At the GGA-PBEsol level, Nb2VB3 (space group I4/mmm) (remark: doubtful: it includes the strain energy of another functional's geometry) shows a mixing enthalpy with respect to Fm-3m VB and Fm-3m NbB of 63.28 meV atom⁻¹.

At the GGA-PBEsol level, Hf_Ti (site 1 of 3) in NbTi3Si4 (space group Pmmm, #47) (doped with 8.33% hafnium, biaxially strained by +1% in the ordered crystal's own (001) plane) shows a DOS near E_F (about ±0.4 eV) of 0.601 states/eV per atom.

At the LDA level, a two-dimensional crystal of BiSbTe3 (space group P2/m, #10) (layer count 1) shows an E_vac − E_CBM of 4.45 eV.

At the GGA-PBEsol level, MoMnCo2P2 (space group Pmn2_1, #31) shows a net magnetic moment μ of 0.52 Bohr magnetons per atom.

At the r²SCAN level, a (001) slab of ε-FeSi (t_film = 6.6 Å) (remark: doubtful) shows a work function Φ of 4.63 eV.

According to LDA, a two-dimensional crystal of Sn3Ge5S4Se4 (space group Pm, #6) (N = 2 layers) (remark: doubtful) has an E_vac − E_VBM of 5.05 eV.

According to HSE, ScGe2SbTe5 (space group P3m1, #156) has a calculated largest E_g near the Fermi energy of 0.671 eV and a calculated HOMO-LUMO gap of 0.671 eV.

At the BLYP level, a (0001) slab of corundum-type Ga2O3 (t_film = 6.7 Å) (remark: doubtful: it includes the strain energy of another functional's geometry) shows a γ_surf of 0.88 J/m².

According to WC, the (010) surface of VWGe2Si2 (space group Cmmm) (4.0 Å film) has a DOS near E_F (about ±0.2 eV) of 1.239 states/eV per atom.

According to GGA-PBEsol, a (110) slab of CsCl-type MnRh (t_film = 4.2 Å) has an avg. NN distance r_NN of 2.545 Å, a film thickness measured between the outermost atomic centers of 2.321 Å and a min. internuclear distance of 2.545 Å.

According to HSE, a (11-20) slab of Cd3SSeTe (space group P3m1, #156) (t_film = 8.8 Å) has a calculated smallest direct gap of 2.156 eV.

According to r²SCAN, the (110) surface of stishovite (SiO2) (space group P42/mnm) (14.8 Å film) has a γ_surf of 1.43 J/m². Measurements on SiO2 (amorphous) find a mean surface energy of 0.259 J/m² (296 K, surface in air, HF solution calorimetry).

At the SevenNet-l3i5+D3(BJ) (machine-learned potential) level, the (001) surface of AgAsO2 (space group C2) (6.3 Å film) shows a γ_surf of 0.49 J/m².

According to GGA-PBE, SiGe5N8 (space group Pm, #6) has a calculated largest E_g near the Fermi energy of 2.210 eV and a calculated HOMO-LUMO gap of 2.210 eV.

At the PW91 level, a (100) slab of Ga2AlPAs2 (space group I-4m2, #119) (t_film = 7.9 Å) (remark: doubtful: it includes the strain energy of another functional's geometry) shows a γ_surf of 0.66 J/m².

According to GGA-PBEsol, a (0001) slab of TaSi (space group P6_3/mmc, #194) (t_film = 9.8 Å) (remark: doubtful: it includes the strain energy of another functional's geometry) has a γ_surf of 1.40 J/m².

According to PET-OMAD-S (machine-learned potential), RuNiSi4 (space group P4/mmm, #123) has a mean atomic volume of 13.8 Å³ per atom.

According to LDA, a (001) slab of tetragonal rutile VO2 (t_film = 5.4 Å) has a γ_surf of 1.53 J/m².

According to PET-OMat-S (machine-learned potential), a (100) slab of LiYAlSi2 (space group Imm2, #44) (t_film = 6.0 Å) has a γ_surf of 0.98 J/m².

According to MACE-MPA-0 (machine-learned potential), hexagonal Gd2O3 (space group P-3m1) has a mean atomic volume of 14.4 Å³ per atom. When Gd2O3 (Ia-3) is measured, the volume is 15.70 Å³/atom (diffraction).

According to GGA-PBE, neutral Vac_Si (site 1 of 6) in Ge5Si3 (space group P1, #1) (32-atom host supercell, Si-rich regime) has a formation enthalpy of 2.01 eV.

According to PW91, PdPtSe4O10 (space group P-1, #2) (remark: doubtful) has a hole conductivity effective mass (directional harmonic mean) of 1.639 m_e.

At the rev-vdW-DF2 level, O_N (4-fold site) in AlBN2 (space group Cm, #8) (1 of 16 replaced) shows a substitution energy E_sub of -0.18 eV.

At the r²SCAN level, Zr4MnAl7 (space group Amm2) shows a net magnetic moment μ of 0.23 Bohr magnetons per atom.